[r²SCAN] intermetallic TaCo2Ni, (0001) surface slab, about 12 Å thick (on the ordered crystal's own axes), with Ir for the outermost Co: magnetic moment = 0.21 μB per atom
[HSE] intermetallic NiPt, (001) surface slab, about 8 Å thick, with Co for the outermost Ni: magnetic moment = 1.01 μB per atom
[HSE] MnNi4Si2Ge4 (I-42m): magnetic moment = 0.42 μB per atom
[N12] intermetallic RuIr4Co3 (P4/mmm), (110) surface, 7.5 Å film: magnetic moment = 0.55 μB per atom
[WC] Mn4CuS8 (F-43m), (001) surface, 9.2 Å film (remark: not the ground state): magnetic moment = 0.95 μB per atom
[AM05] intermetallic TaNbMnRu3 (I4/mmm): magnetic moment = 0.73 μB per atom
[HSEsol] HfVS2Se2 (Cm), 2D sheet, 1 layer: magnetic moment = 0.19 μB per atom
[GGA-PBEsol] Fe5O8 (C2/m), (100) surface, 4.8 Å film: magnetic moment = 0.78 μB per atom
[r²SCAN] wolframite-type FeWO4, (001) surface, 7.4 Å film: magnetic moment = 0.67 μB per atom
[LDA] MnAl6Si2 (P-62m), (10-10) surface, 5.9 Å film: magnetic moment = 0.15 μB per atom
[r2SCAN+rVV10] elpasolite K2NaCrF6: magnetic moment = 0.30 μB per atom
[GGA-PBEsol] B20 FeGe (P213): magnetic moment = 0.51 μB per atom; vs experiment: saturation moment per atom 0.5 μB (cubic B20)